When the (010) monoclinic SnPtSc2 surface [P21/m] (4.4 Å film) is calculated with hybrid DFT (HSE06), the theoretical minimum direct band gap is 0.213 eV. When TaYSr2O6 (P21/c) is measured, the optical gap is 4.7 eV (at room temperature, from the onset of optical absorption). When double perovskite TaYSr2O6 is calculated with HISS+SOC, the theoretical minimum direct band gap is 6.347 eV. In the lab, bulk ZnCd2Se3 (alloy, P63mc) shows a band gap of 1.99 eV (295 K, photoluminescence). We ran GAM on the (110) orthorhombic ZnCd2Se3 surface [Cmc21] (8.2 Å film) and found that its theoretical minimum direct band gap is 1.735 eV. When RbK2SnSb3 [Cm] is calculated with HISS+SOC, the theoretical minimum direct band gap is 0.248 eV. We ran HSE03+SOC on monoclinic HfTeSe4 [C2/m] and found that its theoretical minimum direct band gap is 0.761 eV and its harmonic mean of the directional hole effective masses is 0.175 m_e. When bulk BiKSe2 (alloy, Fm-3m) is measured, the band gap is 0.84 eV (diffuse reflectance). When the (11-20) rhombohedral BiKSe2 surface [R3m] (8.4 Å film) is calculated with PBEsol+D3(BJ), the theoretical minimum direct band gap is 1.793 eV. When rhombohedral PbMgS2 [R-3m] is calculated with r2SCAN+rVV10, the theoretical minimum direct band gap is 1.869 eV. We ran hybrid DFT (HSE06) on rhombohedral SnGe4S3Te2 [R3m] and found that its theoretical minimum direct band gap is 0.452 eV. We ran DFT (r2SCAN) on the (010) monoclinic Ga3InN3As surface [Cm] (7.0 Å film) and found that its theoretical minimum direct band gap is 0.945 eV. We ran HSE12s+SOC on In2Ga3PSb4 [R3m] (remark: doubtful: the k-points may have missed a band edge, or a crossing of bands) and found that its theoretical minimum direct band gap is 0.250 eV. When the (100) tetragonal Al2In3Sb5 surface [I-4m2] (9.0 Å film) is calculated with hybrid DFT (HSE06), the theoretical minimum direct band gap is 1.361 eV. We ran DFT (LDA) on the (100) orthorhombic CdMg2S2Se surface [Cmc21] (18.5 Å film) and found that its theoretical minimum direct band gap is 2.201 eV.